rhombohedral Hf2Y in R-3m; DFT (PBE); electronic density of states near the Fermi level (within about 0.2 eV): 1.200 states/eV per atom; mean Fermi speed: 2.977 10⁵ m/s
AgO in P42/mmc, +1.6% biaxial strain in the (001) plane, other dimensions held; DFT-LDA; electronic density of states near the Fermi level (within about 0.2 eV): 0.438 states/eV per atom; mean Fermi speed: 3.618 10⁵ m/s
VHI in P63/mmc, at 4 GPa; DFT-LDA; electronic density of states near the Fermi level (within about 0.2 eV): 1.111 states/eV per atom; spin polarisation in the vicinity of the Fermi level: 99.98 %; maximum site-projected spin moment: 2.508 μ_B
monoclinic CaZn2PAs in P2/m; r2SCAN+D3(BJ); electronic density of states near the Fermi level (within about 0.2 eV): 0.228 states/eV per atom
InGaPSb in P3m1; r2SCAN+D3(BJ); electronic density of states near the Fermi level (within about 0.2 eV): 0.132 states/eV per atom
tetragonal LaB2 in I4/mmm, in the LaC2 lattice; r2SCAN meta-GGA; electronic density of states near the Fermi level (within about 0.2 eV): 0.409 states/eV per atom; mean Fermi speed: 7.134 10⁵ m/s
cubic W7Co in Im-3m; DFT (PBE); electronic density of states near the Fermi level (within about 0.2 eV): 0.678 states/eV per atom; spin polarisation in the vicinity of the Fermi level: -10.60 %; maximum site-projected spin moment: 1.392 μ_B
trigonal Ge4PbC3 in P3m1, in the Ge4SnC3 lattice; DFT (PBE); electronic density of states near the Fermi level (within about 0.2 eV): 0.213 states/eV per atom
hexagonal ZrMoN2 in P-6m2; r2SCAN+rVV10; electronic density of states near the Fermi level (within about 0.2 eV): 0.222 states/eV per atom
hexagonal MgSnSeTe in P-6m2; r2SCAN+D3(BJ); electronic density of states near the Fermi level (within about 0.2 eV): 0.510 states/eV per atom
LaTiO2Se in P4/mmm; DFT (PBE); electronic density of states near the Fermi level (within about 0.2 eV): 0.398 states/eV per atom
tetragonal Pt6AgZn in P4/mmm, ε_[100] = +1%, uniaxial; DFT (PBE); electronic density of states near the Fermi level (within about 0.2 eV): 0.777 states/eV per atom
orthorhombic ZrTaSiGe in Pmm2, (010) plane strained biaxially by -1%; DFT (PBE); electronic density of states near the Fermi level (within about 0.2 eV): 0.418 states/eV per atom
trigonal ScGe2GaTe5 in P3m1; DFT (PBEsol); electronic density of states near the Fermi level (within about 0.2 eV): 0.401 states/eV per atom
NbWTe4, sheet; r2SCAN+rVV10; electronic density of states near the Fermi level (within about 0.2 eV): 0.583 states/eV per atom
orthorhombic ordered MoZr0.5Ti0.5N2 in Pmm2, in the Cr2ZrTiN4 lattice; DFT (PBE); electronic density of states near the Fermi level (within about 0.2 eV): 0.545 states/eV per atom
trigonal GaAlCO in P3m1, under 20 GPa; RPBE (remark: doubtful: the average over energy may be far from the value at the Fermi level itself, and can even change the other way); electronic density of states near the Fermi level (within about 0.2 eV): 0.092 states/eV per atom
tetragonal RbSr3AsSe2 in P4/mmm, (001) plane strained biaxially by -3%; revPBE; electronic density of states near the Fermi level (within about 0.2 eV): 0.206 states/eV per atom
trigonal ordered W0.5Mo0.5SiC2 in P3m1, (0001) plane strained biaxially by -1%; DFT-LDA; electronic density of states near the Fermi level (within about 0.2 eV): 0.405 states/eV per atom
rhombohedral Ge2Si3C3Sn2 in R3m; rev-vdW-DF2 (remark: doubtful); electronic density of states near the Fermi level (within about 0.2 eV): 0.147 states/eV per atom
CoRhAl6 in P-6m2; RPBE; electronic density of states near the Fermi level (within about 0.2 eV): 0.213 states/eV per atom
face-centered cubic La; r2SCAN meta-GGA; electronic density of states near the Fermi level (within about 0.2 eV): 1.852 states/eV per atom; mean Fermi speed: 4.080 10⁵ m/s; E − E_hcp: -20.89 meV per atom
hexagonal Y2MnCoO6 in P-6m2; r2SCAN meta-GGA (remark: not the ground state); electronic density of states near the Fermi level (within about 0.2 eV): 0.369 states/eV per atom; spin polarisation in the vicinity of the Fermi level: -86.25 %; maximum site-projected spin moment: 3.170 μ_B
orthorhombic TaNb2N3 in Immm; DFT (PBE); electronic density of states near the Fermi level (within about 0.2 eV): 0.460 states/eV per atom
Hf3NbN4 in Pm-3m; DFT (PBE); electronic density of states near the Fermi level (within about 0.2 eV): 0.402 states/eV per atom; G_VRH: 150.2 GPa; isotropic Young's modulus in the Voigt–Reuss–Hill (VRH) scheme: 382.0 GPa; c11: 616.6 GPa; c12: 109.9 GPa; c44: 104.3 GPa
RuRhNi in P3m1; r2SCAN meta-GGA; electronic density of states near the Fermi level (within about 0.2 eV): 1.240 states/eV per atom; mean Fermi speed: 3.989 10⁵ m/s; spin polarisation in the vicinity of the Fermi level: -15.25 %
trigonal Sn3Ge2Si in P3m1; DFT (PBE); electronic density of states near the Fermi level (within about 0.2 eV): 0.144 states/eV per atom
CsMn2P2 in I4/mmm; DFT (PBEsol); electronic density of states near the Fermi level (within about 0.2 eV): 0.659 states/eV per atom; spin polarisation in the vicinity of the Fermi level: -65.41 %; maximum site-projected spin moment: 1.695 μ_B; vs expt.: ordered moment 2.94 μB (for Mn, at 3.5 K, by neutron diffraction, on a powder)
orthorhombic Cu6AlSn in Pmm2; r2SCAN+D3(BJ); electronic density of states near the Fermi level (within about 0.2 eV): 0.264 states/eV per atom
AlCu in P4/mmm; r2SCAN+rVV10; electronic density of states near the Fermi level (within about 0.2 eV): 0.269 states/eV per atom; mean Fermi speed: 8.960 10⁵ m/s
Ge2SbGaTe5 in P3m1, -1.5% biaxial strain in the (0001) plane; revPBE; electronic density of states near the Fermi level (within about 0.2 eV): 0.318 states/eV per atom
orthorhombic VGeGa in Fdd2, in the VGeSi lattice; DFT (PBEsol); electronic density of states near the Fermi level (within about 0.2 eV): 0.419 states/eV per atom